Simulation summary

HSE06@PBE run on trigonal MoWSSe3 in P3m1, neutral selenium-site vacancy (VSe) (site 3 of 3), supercell size: 24 atoms finished: calculated widest DOS gap near the Fermi level EF = 0.834 eV, calculated HOMO-LUMO energy gap ΔEHL = 0.834 eV
r2SCAN run on trigonal SnK2GeSb2 in P3m1, tin-site indium (InSn) (site 1 of 2), site fraction 1/8 (remark: doubtful: the moment doesn't fit the electron count, so bands are partly filled on this k-mesh) finished: calculated widest DOS gap near the Fermi level EF = 0.229 eV, calculated HOMO-LUMO energy gap ΔEHL = 0.000 eV
HSE06@PBE run on SnSiS2Se2 in Pm, neutral Se interstitial, 24-atom cell finished: calculated widest DOS gap near the Fermi level EF = 0.895 eV, calculated HOMO-LUMO energy gap ΔEHL = 0.895 eV
PBE0@PBE run on MgCd3Zn2Te6 in P3m1 finished: calculated widest DOS gap near the Fermi level EF = 2.372 eV, calculated HOMO-LUMO energy gap ΔEHL = 2.372 eV
PBEsol run on Hg2Zn3S5 in Cm, As substituting for S (site 2 of 5), 1 in 15 (remark: doubtful: it relaxed to a cell whose proportions differ from the given one's by over 8%) finished: calculated widest DOS gap near the Fermi level EF = 0.329 eV, calculated HOMO-LUMO energy gap ΔEHL = 0.000 eV
PW91 run on GeSi2 in Cm finished: calculated widest DOS gap near the Fermi level EF = 0.534 eV, calculated HOMO-LUMO energy gap ΔEHL = 0.534 eV
PBEsol run on rhombohedral In3ScO6 in R3 finished: calculated widest DOS gap near the Fermi level EF = 2.119 eV, calculated HOMO-LUMO energy gap ΔEHL = 2.119 eV
PBE run on SnGe3SSe3 in Pm, Br substituting for Se (next to 2 Ge and 1 Sn), 1 in 12 finished: calculated widest DOS gap near the Fermi level EF = 0.845 eV, calculated HOMO-LUMO energy gap ΔEHL = 0.000 eV
HSEsol run on tetragonal BiOBr in P4/nmm, neutral Bi vacancy, 24-atom cell finished: calculated widest DOS gap near the Fermi level EF = 2.696 eV, calculated HOMO-LUMO energy gap ΔEHL = 0.000 eV, maximum site-projected spin moment = 0.305 μB [experiment: undoped BiOBr (PbFCl type, P4/nmm): band gap 2.64 eV]
PBE0 run on trigonal SiGe in P3m1, silicon-site indium (InSi) (site 2 of 4), site fraction 1/16 finished: calculated widest DOS gap near the Fermi level EF = 0.455 eV, calculated HOMO-LUMO energy gap ΔEHL = 0.000 eV [experiment: Si0.5Ge0.5 (alloy, amorphous): optical gap 1.45 eV (film, hydrogenated a-Si,Ge:H, about 50 at.% Ge, glow discharge, Tauc plot)]
PBE run on monoclinic Cd2SSe in Pm, neutral sulfur-site vacancy (VS) (site 4 of 4), supercell size: 32 atoms finished: calculated widest DOS gap near the Fermi level EF = 1.095 eV, calculated HOMO-LUMO energy gap ΔEHL = 1.095 eV
HSEsol run on trigonal AlInCu2O4 in P-3m1 finished: calculated widest DOS gap near the Fermi level EF = 1.978 eV, calculated HOMO-LUMO energy gap ΔEHL = 1.978 eV
HSE06@PBE run on InGa3Al2N6 in P3m1 finished: calculated widest DOS gap near the Fermi level EF = 1.985 eV, calculated HOMO-LUMO energy gap ΔEHL = 1.985 eV
HSE06 run on rhombohedral CaCsH3 in R-3m, neutral hydrogen-site vacancy (VH), biaxially strained by -1% in the (111) plane (ordered-cell indices), supercell of 45 atoms finished: calculated widest DOS gap near the Fermi level EF = 2.829 eV, calculated HOMO-LUMO energy gap ΔEHL = 1.096 eV, total magnetization of the cell = 1 μB, maximum site-projected spin moment = 0.046 μB
HSE06@PBE run on rhombohedral Al2YLaO6 in R32, neutral oxygen-site vacancy (VO) (5-fold site), supercell size: 40 atoms finished: calculated widest DOS gap near the Fermi level EF = 3.133 eV, calculated HOMO-LUMO energy gap ΔEHL = 2.824 eV
PBEsol run on Hf3ZrO8 in P-4m2, neutral O vacancy (site 3 of 4), 48-atom cell finished: calculated widest DOS gap near the Fermi level EF = 2.813 eV, calculated HOMO-LUMO energy gap ΔEHL = 1.285 eV
PBEsol run on Ba3CdF8 in Pm, Lu substituting for Ba (site 1 of 3), 1 in 6 (remark: doubtful) finished: calculated widest DOS gap near the Fermi level EF = 3.709 eV
LDA run on triclinic Bi3SbTe6 in P1, neutral antimony on the tellurium site (SbTe) (site 3 of 6), supercell size: 30 atoms finished: calculated widest DOS gap near the Fermi level EF = 0.236 eV, calculated HOMO-LUMO energy gap ΔEHL = 0.000 eV
PBE run on TiO2 in Pnma, Pd substituting for Ti, 1 in 8 finished: calculated widest DOS gap near the Fermi level EF = 1.056 eV, calculated HOMO-LUMO energy gap ΔEHL = 0.719 eV [experiment: undoped TiO2 (phase not stated): band gap 3.0 eV (298 K)]
PBE run on 2H delafossite InCuO2 finished: calculated widest DOS gap near the Fermi level EF = 0.226 eV, calculated HOMO-LUMO energy gap ΔEHL = 0.226 eV
PBE run on GaVC2 in R3m, Hf substituting for V, 1 in 7 finished: calculated widest DOS gap near the Fermi level EF = 0.645 eV, calculated HOMO-LUMO energy gap ΔEHL = 0.000 eV
HSEsol run on KLiTe in P4/nmm, Na substituting for K, 1 in 8 finished: calculated widest DOS gap near the Fermi level EF = 3.102 eV, calculated HOMO-LUMO energy gap ΔEHL = 3.102 eV
HSE06 run on Ca2SnP2Cl2 in Pm finished: calculated widest DOS gap near the Fermi level EF = 0.996 eV, calculated HOMO-LUMO energy gap ΔEHL = 0.996 eV
PBE+D3 run on tetragonal Sr2SeS in P4/nmm, neutral strontium-site vacancy (VSr) (next to 1 S and 5 Se), supercell size: 32 atoms (remark: doubtful: the moment doesn't fit the electron count, so bands are partly filled on this k-mesh) finished: calculated widest DOS gap near the Fermi level EF = 1.631 eV, calculated HOMO-LUMO energy gap ΔEHL = 0.000 eV
r2SCAN+D4 run on AgAuF4 in I4/mcm, neutral Ag-on-Au antisite, 24-atom cell finished: calculated widest DOS gap near the Fermi level EF = 1.103 eV, calculated HOMO-LUMO energy gap ΔEHL = 0.203 eV
PBEsol run on rhombohedral AlGaO3 in R32 finished: calculated widest DOS gap near the Fermi level EF = 3.693 eV, calculated HOMO-LUMO energy gap ΔEHL = 3.693 eV [experiment: AlGaO3 (alloy, R-3c): band gap 6.45 eV (film, XPS energy-loss onset)]
LDA run on Hf2GeSiO8 in I-4, neutral O vacancy (next to 1 Si), 24-atom cell finished: calculated widest DOS gap near the Fermi level EF = 2.311 eV, calculated HOMO-LUMO energy gap ΔEHL = 2.311 eV
HSE06 run on trigonal AlGaN2 in P3m1 finished: calculated widest DOS gap near the Fermi level EF = 4.146 eV, calculated HOMO-LUMO energy gap ΔEHL = 4.146 eV
HSE06@PBE run on rhombohedral AgNaClBr in R3m finished: calculated widest DOS gap near the Fermi level EF = 3.610 eV, calculated HOMO-LUMO energy gap ΔEHL = 3.610 eV
PBEsol run on rutile GeO2 in P42/mnm, Ga substituting for Ge, 1 in 8 finished: calculated widest DOS gap near the Fermi level EF = 1.943 eV, calculated HOMO-LUMO energy gap ΔEHL = 0.000 eV [experiment: undoped GeO2 (rutile, P42/mnm): band gap 4.68 eV]
PBE run on orthorhombic AlGaIn2Sb4 in Pmm2, neutral antimony-site vacancy (VSb) (next to 2 Al and 2 In), supercell size: 32 atoms finished: calculated widest DOS gap near the Fermi level EF = 0.225 eV, calculated HOMO-LUMO energy gap ΔEHL = 0.000 eV
LDA run on ZnCdC2O6 in R-3 finished: calculated widest DOS gap near the Fermi level EF = 3.518 eV, calculated HOMO-LUMO energy gap ΔEHL = 3.518 eV